1. MnCo7 in Fm-3m, +2% biaxial strain in the (001) plane: DFT (LDA) (remark: doubtful) atomic volume 10.0 A^3/atom
2. MnFeCo4Ga2 in R3m, R3m order with 50% unlike pairs: DFT-PBEsol average DOS within approximately ±0.4 eV of the Fermi level 0.579 states/eV per atom, spin polarisation near the Fermi level 24.19 %, maximum local spin moment 2.739 μB, ΔE relative to the R-3m ordered structure (100% unlike pairs) 50.20 meV per atom
3. hexagonal MnPtFe6 in P-6m2, no. 187: MACE-MPA-0 (machine-learned potential) lowest ω_opt(Γ) (< 0 if imaginary) 81.39 cm⁻¹
4. monoclinic Ge3Si in P21/m, no. 11, +1% (001) biaxial strain: DFT-r2SCAN ΔE vs. the undeformed cell 2.394 meV per atom, mean in-plane stress (negative in compression) 1.858 GPa
5. orthorhombic CS2 in Cmce, no. 64, 3 GPa: HSE06+D3(BJ) calculated E_g^dir 3.184 eV, reciprocal of the direction-averaged inverse hole effective mass 0.737 m0
6. monoclinic Li2CdSiS2Se2 in Cc, no. 9, +0.75% (001) biaxial strain: DFT-PBEsol electron effective mass 0.22 m0
7. orthorhombic V5CuC2 in Immm, no. 71, keeping the V5AuC2 lattice: DFT-r2SCAN average DOS within approximately ±0.2 eV of the Fermi level 0.635 states/eV per atom
8. monoclinic K2BaCd2S4 in C2/m, no. 12: PET-MAD-S 1.6 (machine-learned potential) atomic volume 30.3 A^3/atom
9. tetragonal La2Pd4Al3Si in P-4m2, no. 115, +1.6% (100) biaxial strain: DFT-HSE06 calculated energy gap 0.00 eV
10. tetragonal ScTiRu6B in P42/mmc, no. 131: DFT-r2SCAN average DOS within approximately ±0.4 eV of the Fermi level 1.080 states/eV per atom, total energy with respect to the F-43m-ordered phase -14.85 meV per atom
11. rhombohedral CdLa2MnO6 in R-3, no. 148: r2SCAN+rVV10 net magnetic moment μ 0.30 μB per atom
12. Y4Li2InGa in R-3m: PET-OMat-S (machine-learned potential) (remark: without LO-TO splitting) highest optical phonon frequency at Γ 301 cm⁻¹
13. tetragonal SrTaO3 in I4/mcm, no. 140: MS1 (remark: doubtful: it includes the strain energy of another functional's geometry) E_f -2.92 eV per atom
14. cubic HfWMn4 in F-43m, no. 216: PBEsol+DMFT max. long-lived d moment (PM state) 0.658 μB, maximum equal-time d-shell moment 2.109 μB, QP mass enhancement 1.605
15. rhombohedral Ag6BiPO8 in R3, no. 146: DFT-r2SCAN average DOS within approximately ±0.4 eV of the Fermi level 0.408 states/eV per atom
16. rhombohedral Mg2In3 in R-3m, no. 166, -1.5% (11-20) biaxial strain: GAM average DOS within approximately ±0.2 eV of the Fermi level 0.379 states/eV per atom
17. tetragonal YTi2Ir2 in I4/mmm, no. 139: HSE12 calculated energy gap 0.00 eV
18. orthorhombic IrCo3 in Imm2, no. 44: DFT-HSE06 (remark: doubtful: it includes the strain energy of another functional's geometry) E_f 0.00 eV per atom
19. tetragonal MnCoCd2 in P4/mmm, no. 123: rVV10 lowest ω_opt(Γ) (< 0 if imaginary) 96.49 cm⁻¹
20. W2Se in C2/m: DFT (LDA) average DOS within approximately ±0.4 eV of the Fermi level 0.588 states/eV per atom
21. hexagonal Gd2O3, sheared by +5.4% between the [11-20] and [1-100] axes: HLE17 net magnetic moment μ 2.80 μB per atom
22. rhombohedral VSiO2 in R-3m, no. 166: DFT-PBEsol average DOS within approximately ±0.2 eV of the Fermi level 0.634 states/eV per atom, average Fermi velocity 3.616 10⁵ m/s
23. α-NbO2 in I41/a, no. 88, +0.5% (001) biaxial strain: DFT-PBEsol atomic volume 11.7 A^3/atom; vs observed: unstrained NbO2 (I41/a): volume 11.72 Å³/atom (diffraction)
24. Nb4CrMoB4 in P4/m: WC calculated energy gap 0.00 eV